According to Boltzmann equation in r2SCAN, LaScGe2O7 (P21/c) (temperature: 300) has a mean lattice thermal conductivity in r2SCAN at 300 K of 3.41 W/(m K), a lattice thermal conductivity in its worst direction at 300 K by the Boltzmann equation in r2SCAN of 3.31 W/(m K), a ratio of the best direction's lattice thermal conductivity to the worst's at 300 K by the Boltzmann equation in r2SCAN of 1.07, a mean width of the phonons, as a share of their frequency, at 300 K by the Boltzmann equation in r2SCAN of 1.88 % and a share of the lattice thermal conductivity that is tunnelling between modes at 300 K by the Boltzmann equation in r2SCAN of 15.13 %. According to Boltzmann equation in r2SCAN, rutile GeO2 (temperature: 300) has a mean lattice thermal conductivity in r2SCAN at 300 K of 46.8 W/(m K), a lattice thermal conductivity in its worst direction at 300 K by the Boltzmann equation in r2SCAN of 39.04 W/(m K), a ratio of the best direction's lattice thermal conductivity to the worst's at 300 K by the Boltzmann equation in r2SCAN of 1.59, a mean width of the phonons, as a share of their frequency, at 300 K by the Boltzmann equation in r2SCAN of 0.86 % and a share of the lattice thermal conductivity that is tunnelling between modes at 300 K by the Boltzmann equation in r2SCAN of 0.57 %. As measured, GeO2 (P42/mnm) has a thermal conductivity of 52.9 W/(m K) (film, 1100 nm, along c, 300 K, time-domain thermoreflectance). At the Boltzmann equation in r2SCAN level, GeSiO4 (P3121) (temperature: 300) shows a mean lattice thermal conductivity in r2SCAN at 300 K of 6.34 W/(m K), a lattice thermal conductivity in its worst direction at 300 K by the Boltzmann equation in r2SCAN of 4.82 W/(m K), a ratio of the best direction's lattice thermal conductivity to the worst's at 300 K by the Boltzmann equation in r2SCAN of 1.95, a mean width of the phonons, as a share of their frequency, at 300 K by the Boltzmann equation in r2SCAN of 1.60 % and a share of the lattice thermal conductivity that is tunnelling between modes at 300 K by the Boltzmann equation in r2SCAN of 6.00 %. At the Boltzmann equation in r2SCAN level, wolframite-type TaScO4 (P2/c) (temperature: 300) shows a mean lattice thermal conductivity in r2SCAN at 300 K of 9.4 W/(m K), a lattice thermal conductivity in its worst direction at 300 K by the Boltzmann equation in r2SCAN of 6.74 W/(m K), a ratio of the best direction's lattice thermal conductivity to the worst's at 300 K by the Boltzmann equation in r2SCAN of 1.76, a mean width of the phonons, as a share of their frequency, at 300 K by the Boltzmann equation in r2SCAN of 1.58 % and a share of the lattice thermal conductivity that is tunnelling between modes at 300 K by the Boltzmann equation in r2SCAN of 4.09 %. At the Boltzmann equation in r2SCAN level, Bi4CaO9 (Cmc21) (temperature: 300) shows a mean lattice thermal conductivity in r2SCAN at 300 K of 1.93 W/(m K), a lattice thermal conductivity in its worst direction at 300 K by the Boltzmann equation in r2SCAN of 1.17 W/(m K), a ratio of the best direction's lattice thermal conductivity to the worst's at 300 K by the Boltzmann equation in r2SCAN of 2.22, a mean width of the phonons, as a share of their frequency, at 300 K by the Boltzmann equation in r2SCAN of 3.32 % and a share of the lattice thermal conductivity that is tunnelling between modes at 300 K by the Boltzmann equation in r2SCAN of 21.57 %. According to Boltzmann equation in r2SCAN, CuBeGaSe3 (I-42d) (temperature: 300) has a mean lattice thermal conductivity in r2SCAN at 300 K of 8.9 W/(m K), a lattice thermal conductivity in its worst direction at 300 K by the Boltzmann equation in r2SCAN of 7.31 W/(m K), a ratio of the best direction's lattice thermal conductivity to the worst's at 300 K by the Boltzmann equation in r2SCAN of 1.33, a mean width of the phonons, as a share of their frequency, at 300 K by the Boltzmann equation in r2SCAN of 1.16 % and a share of the lattice thermal conductivity that is tunnelling between modes at 300 K by the Boltzmann equation in r2SCAN of 2.48 %. At the Boltzmann equation in r2SCAN level, GaMg2CuS4 (Pmn21) (temperature: 300) shows a mean lattice thermal conductivity in r2SCAN at 300 K of 5.4 W/(m K), a lattice thermal conductivity in its worst direction at 300 K by the Boltzmann equation in r2SCAN of 4.82 W/(m K), a ratio of the best direction's lattice thermal conductivity to the worst's at 300 K by the Boltzmann equation in r2SCAN of 1.21, a mean width of the phonons, as a share of their frequency, at 300 K by the Boltzmann equation in r2SCAN of 2.25 % and a share of the lattice thermal conductivity that is tunnelling between modes at 300 K by the Boltzmann equation in r2SCAN of 3.76 %. According to Boltzmann equation in r2SCAN, Zn2CdTe3 (Imm2) (temperature: 300) has a mean lattice thermal conductivity in r2SCAN at 300 K of 6.96 W/(m K), a lattice thermal conductivity in its worst direction at 300 K by the Boltzmann equation in r2SCAN of 6.60 W/(m K), a ratio of the best direction's lattice thermal conductivity to the worst's at 300 K by the Boltzmann equation in r2SCAN of 1.13, a mean width of the phonons, as a share of their frequency, in r2SCAN at 300 K of 1.2 % and a share of the lattice thermal conductivity that is tunnelling between modes at 300 K by the Boltzmann equation in r2SCAN of 1.06 %.